Computed values

formula, symmetry, system, functional, remark, result, observed
rock-salt chromium nitride, "Fm-3m, cubic", -, DFT (LDA), not the ground state; doubtful, volume 8 Å³ per atom, volume = 8.92 Å³/atom (diffraction)
Ge1 Si5 Ta3, "Cm, monoclinic", -, DFT-PBE, -, density of states within about 0.2 eV of the Fermi level 0.281 states/eV per atom, -
NaAu2, Fd-3m, -1% biaxial strain in the (001) plane, PET-MAD-S 1.6 (machine-learned potential), -, volume 20 Å³ per atom, unstrained NaAu2 (Fd-3m): volume = 20.16 Å³/atom (diffraction)
Al1 Ta1, "P4/mmm, tetragonal", -, DFT-r2SCAN, -, elastic Debye temperature 285.3 K, -
Co1 Mg1 O4 Sn2, "Pm, monoclinic", -, DFT-PBEsol, -, volume 14 Å³ per atom, -
Al1 N1 O4, "I-4, tetragonal", -, DFT-PBEsol, -, bulk modulus 51 GPa, -
trigonal magnesium antimonide, -, -1% biaxial strain in the (11-20) plane, MS2, -, volume 26 Å³ per atom, unstrained Mg3Sb2 (P-3m1): volume = 26.18 Å³/atom (diffraction)
defect chalcopyrite ZnGa2Se4, I-4, -, DFT-PBE, -, calculated band gap 1.6 eV, "band gap = 2.2 eV (defect chalcopyrite, 298 K, approximate)"
ordered Mg0.75Zn0.25O, "C2/m, monoclinic", +1% biaxial strain in the (001) plane, DFT-PBE, without LO-TO splitting, top optical phonon 532 cm⁻¹, -
eta-Zr4Ru2N, -, at 16 GPa, DFT-PBEsol, -, lattice constant a 11.97 Å; density 8.999 g/cm³; mean distance to the nearest neighbour 2.398 Å; shortest distance from Ru to its first shell of neighbours 2.617 Å; longest distance from Ru to its first shell of neighbours 3.105 Å; change in volume -6.966 %, "Zr4Ru2N (eta (filled Ti2Ni type), Fd-3m) at ambient pressure: a = 12.3 Å"
rock-salt potassium chloride, -, at 8 GPa, DFT-HSE06, -, calculated smallest direct gap 7.442 eV, "KCl (NaCl structure, Fm-3m) at ambient pressure: band gap = 8.5 eV (approximate value)"
ordered Na0.5Li0.5BiO3, "R3, rhombohedral", -, HSE06@PBE, -, calculated band gap 1.6 eV, -
Ni1 Pd1 Ru6 Si4, "Pm, monoclinic", -0.75% biaxial strain in the (001) plane, DFT-PBE, -, calculated band gap 0.0 eV, -
N3 Ta1 W1 Zr1, "P3m1, trigonal", at 5 GPa, LAK, -, density of states within about 0.2 eV of the Fermi level 0.419 states/eV per atom, -
Ga4Sb2AsP, P-42m, -, DFT-PBE, -, bulk modulus 54 GPa, -
CuAu-ordered Ga0.5Al0.5N, -, +1.5% biaxial strain in the (110) plane, DFT-PBEsol, without LO-TO splitting, top optical phonon 680 cm⁻¹, -
Mg1 O6 Zn5, "P3m1, trigonal", +0.8% biaxial strain in the (10-10) plane, vdW-DF, doubtful: the differences between the cells may be largely numerical noise or rounding, mean electron mass 0.22 electron masses, -
GeGa2Te4, I-4m2, -, DFT-PBEsol, -, volume 26 Å³ per atom, -
ordered MgSn0.25Ge0.25Si0.5N2, "P1, triclinic", -, DFT-r2SCAN, -, mean electron mass 0.31 electron masses, -
Ga4 N6 Sc1 Y1, "Cm, monoclinic", -, DFT-PBEsol, -, calculated smallest direct gap 2.726 eV, -
ordered Ga0.75Al0.25Sb, "P3m1, trigonal", -, DFT-PBEsol, -, volume 29 Å³ per atom, -
K1 O6 Sc1 Zr2, "Amm2, orthorhombic", on the lattice of KScTi2O6, DFT (LDA), -, calculated smallest direct gap 3.844 eV, -
Fe1 O3 Sb1, "R3c, rhombohedral", spins ferromagnetic, DFT (LDA), -, energy of formation -1.5 eV per atom, -
Ba2 Hf3 O9 Sr1, "P4/mmm, tetragonal", -, PBE0, -, calculated band gap 5.9 eV, -
YMn2Ge2C, P4/mmm, no spin, DFT-PBE, -, lattice constant a 3.933 Å; lattice constant c 5.406 Å; density 7.069 g/cm³; mean distance to the nearest neighbour 2.252 Å, -
KNaMg2As2, P4mm, "+3% biaxial strain in the (100) plane, other dimensions held", DFT-PBE, -, mean electron mass 0.11 electron masses, -
Hf1 O4 Sn1, "P2_1/c, monoclinic", -, MACE-MPA-0 (machine-learned potential), -, volume 13 Å³ per atom, -
Ba2HfTaO6, P4/mmm, -1.2% uniaxial strain along [001], DFT-PBE, -, "energy relative to the unstrained cell 2.065 meV/atom; uniaxial stress, positive in tension -3.794 GPa", -
Ag (silver), "Fm-3m, cubic", -, PBEsol+SOC, -, mean Fermi velocity 13.96 10⁵ m/s, -
Ag1 Cl6 Ga1 K2, "Fm-3m, cubic", -0.5% biaxial strain in the (111) plane, DFT (LDA), -, calculated band gap 0.4 eV, -
As2 Co2 Sr1, "I4/mmm, tetragonal", -, DFT-PBE, -, density of states within about 0.2 eV of the Fermi level 0.649 states/eV per atom; spin polarisation near the Fermi level 25.16 %; largest spin moment on one atom 0.517 μB; Drude plasma energy (mean over directions) 3.847 eV; Drude plasma energy (in the basal plane) 4.194 eV; Drude plasma energy (along c) 3.036 eV, -
ordered CdS0.5Se0.5, "P3m1, trigonal", -, GW (G0W0@PBEsol), -, calculated band gap 1.5 eV, -